Calculated properties

According to DFT-HSE06, ThCdNAs (R-3m, rhombohedral) (uniaxially strained by +1.5% along [11-20], zero transverse strain) has a calculated energy gap of 1.1 eV.

At the DFT-HSE06 level, CaZnP (C2/m, monoclinic) (uniaxially strained by +3% along [010], zero transverse strain) shows a calculated energy gap of 1.1 eV.

According to vdW-DF2, Zr2NbTe2 (I4/mmm, tetragonal) has a calculated energy gap of 0.0 eV.

At the DFT-HSE06 level, D03 Fe3Ge (+2.4% strain applied along the [111] axis) shows a calculated energy gap of 0.0 eV.

According to LAK, ordered Sn0.5Ge0.5O2 (I-4m2, tetragonal) (under 10 GPa) has a calculated energy gap of 2.8 eV.

According to rev-vdW-DF2, IrCu2Al (P2/m, monoclinic) has a calculated energy gap of 0.0 eV.

According to GW (G₀W₀@HSE06), In2GeTe (I-42d, tetragonal) has a calculated energy gap of 0.6 eV.

At the RS-DDH level, ThO2 (Fm-3m) (-2.25% uniaxial strain along [111]) shows a calculated energy gap of 6.5 eV. Experimentally, unstrained ThO2 (fluorite (cubic), Fm-3m) has a band gap of 5.4 eV (single crystal, spectroscopic ellipsometry).

At the EV93 level, ordered CuGaSe1.5Te0.5 (C2, monoclinic) shows a calculated energy gap of 0.6 eV.

According to WC, MgNiPdAl (I4/mmm, tetragonal) has a calculated energy gap of 0.0 eV.

At the DFT-HSE06 level, infinite-layer SrCuO2 ((001) in-plane biaxial strain of -1.6%) shows a calculated energy gap of 0.0 eV. Measurements on SrCuO2 (Cmcm) find an optical gap of 1.42 eV (roughly, for light polarised along the Cu–O chains, at 300 K, by optical absorption and photoreflectance, on a single crystal).

According to DFT-PBEsol, ordered Cd0.4Hg0.2Zn0.4S (R3m, rhombohedral) has a calculated energy gap of 0.6 eV.

According to DFT-HSE06, CdHg2Zn3Te6 (Pmm2) has a calculated energy gap of 1.2 eV.

At the DFT (LDA) level, Ba2SeTe (R-3m) shows a calculated energy gap of 1.4 eV.

At the HSE12s level, ordered Hf0.5Zr0.5SnAs (P4mm, tetragonal) shows a calculated energy gap of 0.0 eV.

At the DD-r2SCANH level, K4InI3Br2 (C2/m, monoclinic) (+2% strain applied along the [010] axis) shows a calculated energy gap of 4.7 eV.

At the vdW-DF2 level, SrCdO2 (R-3m, rhombohedral) (with the lattice vectors of SrCaO2) shows a calculated energy gap of 1.4 eV.

According to DSH, RbAuH2 (R-3m) has a calculated energy gap of 5.7 eV.

At the DD-r2SCANH level, SiSSe (C2/m, monoclinic) ((001) plane strained biaxially by -4.5%, remaining dimensions unchanged) shows a calculated energy gap of 4.1 eV.

At the HSE12s+SOC level, Hf3S (R-3c) shows a calculated energy gap of 0.0 eV.

At the SCAN0 level, Mg2CaI6 (C2/m, monoclinic) shows a calculated energy gap of 5.6 eV.

At the DFT (LDA) level, MgCu2Se2 (P-3m1, trigonal) shows a calculated energy gap of 0.5 eV.

According to DD-RSH-CAM, M'-lutetium tantalate (P2/c, monoclinic) ((100) in-plane biaxial strain of -1.2%) has a calculated energy gap of 6.9 eV.

At the DD-RSH-CAM level, RhAlCl6 (C2, monoclinic) shows a calculated energy gap of 5.4 eV.